{"formula": "δ-tungsten carbide", "xc": "PET-OMAD-S (machine-learned potential)", "remark": "without LO-TO splitting", "highest Γ-point phonon frequency [1/cm]": 637}
{"formula": "corundum-type indium(III) oxide", "case": "(0001)-plane biaxial strain: -1%", "xc": "DFT-PBE", "remark": "without LO-TO splitting", "highest Γ-point phonon frequency [1/cm]": 578, "lab value": "In2O3 (R-3c): highest zone-centre phonon = 590 cm⁻¹ (the highest Raman-active mode, of Eg symmetry, at room temperature, by Raman scattering, on a powder)"}
{"formula": "vanadium dioxide", "sg": "Fm-3m, no. 225", "xc": "PET-OMat-S (machine-learned potential)", "remark": "without LO-TO splitting", "highest Γ-point phonon frequency [1/cm]": 542, "lab value": "VO2 (low-temperature phase, P21/c): highest zone-centre phonon = 710 cm⁻¹ (infrared-active, E perpendicular to a_m, infrared spectroscopy)"}
{"formula": "TaBiCd2O6", "sg": "R-3, no. 148", "xc": "DFT-PBE", "remark": "without LO-TO splitting", "highest Γ-point phonon frequency [1/cm]": 712}
{"formula": "ZnCdSe2", "sg": "R3m, no. 160", "xc": "PET-MAD-S 1.6 (machine-learned potential)", "remark": "without LO-TO splitting", "highest Γ-point phonon frequency [1/cm]": 209}
{"formula": "InLi2La", "sg": "Fm-3m, no. 225", "case": "0.5 GPa", "xc": "DFT-PBEsol", "remark": "without LO-TO splitting", "highest Γ-point phonon frequency [1/cm]": 323}
{"formula": "NaHgSc2Te4", "sg": "P4/mmm", "xc": "AM05", "remark": "without LO-TO splitting", "highest Γ-point phonon frequency [1/cm]": 220}
{"formula": "Ga2Al2AsSb3", "sg": "R3m", "xc": "DFT-PBEsol", "remark": "without LO-TO splitting", "highest Γ-point phonon frequency [1/cm]": 330}
{"formula": "ScYN2", "sg": "P4/mmm, no. 123", "xc": "DFT-PBEsol", "remark": "without LO-TO splitting", "highest Γ-point phonon frequency [1/cm]": 525}
{"formula": "2H-silicon carbide", "sg": "P63mc, no. 186", "xc": "GFN1-xTB (tight binding)", "remark": "without LO-TO splitting", "highest Γ-point phonon frequency [1/cm]": 712, "lab value": "SiC (3-layer polytype, F-43m): highest zone-centre phonon = 795 cm⁻¹ (Raman)"}
{"formula": "Sc2YF9", "sg": "Cmmm, no. 65", "xc": "DFT-PBEsol", "remark": "without LO-TO splitting", "highest Γ-point phonon frequency [1/cm]": 615}
{"formula": "CrTiSr2BaO8", "sg": "R3m, no. 160", "xc": "PET-OMAD-S (machine-learned potential)", "remark": "without LO-TO splitting", "highest Γ-point phonon frequency [1/cm]": 955}